First-principles data

Compound; Space group; System; Functional; Remark; Result; expt.
KBiHf₂O₆; Amm2; -; GGA-PBEsol; -; d_max from Hf to its first coordination shell 2.138 angstrom; -
BaNi2P2; I4/mmm; -1% biaxial strain in the (001) plane; GGA-PBE; -; atomic volume 18.5 Å^3/atom; -
BiAlO3; R3; -; GGA-PBE; -; atomic volume 12.6 Å^3/atom; -
NaCl-type SnAs; -; external pressure of 3 GPa; GGA-PBEsol; -; atomic volume 22.5 Å^3/atom; -
Fe₃NiN; Pm3̄m; external pressure of 3 GPa; GGA-PBEsol; -; "a 3.680 angstrom; density 8.004 g/cm3; nearest-neighbor distance averaged over all atoms 1.992 angstrom; minimum first-shell distance around N 1.840 angstrom; d_max from N to its first coordination shell 1.840 angstrom; volumetric strain -2.866 %"; Fe3NiN (cubic antiperovskite, Pm-3m) at ambient pressure: a = 3.79 Å
antifluorite Mg₂Pb; -; -; r2SCAN meta-GGA; -; atomic volume 26.4 Å^3/atom; volume 26.38 Å³/atom (293 K, diffraction)
Mo₃Fe₃GaGe; Pm; keeping the Mo₃Fe₃SnGe lattice; GGA-PBE; -; "nearest-neighbor distance averaged over all atoms 2.622 angstrom; average distance from the Ga site to its 12 nearest neighbors 2.772 angstrom"; -
CuZnO2; F-43m; -; revPBE; -; enthalpy of formation -0.91 eV atom⁻¹; -
FeBr₂; -; nanosheet, both in-plane lattice constants changed by +2%; GGA-PBEsol; -; lowest zone-centre optic mode frequency (negative when imaginary) 91.14 cm-1; -
Sc2TaNbO8; P1; -; r2SCAN meta-GGA; -; electron effective mass 3.45 mₑ; -
V₂O₅; R3̄m; -; r2SCAN+SOC; doubtful: it relaxed to a cell whose proportions differ from the given one's by over 8%; atomic volume 15.6 Å^3/atom; V2O5 (Pmmn): volume 12.91 Å³/atom (diffraction)
SrBiFeMnO₆; R3; under uniaxial strain of -4.5% in the [0001] direction; GGA-PBE; -; magnetization M 0.80 Bohr magnetons per atom; -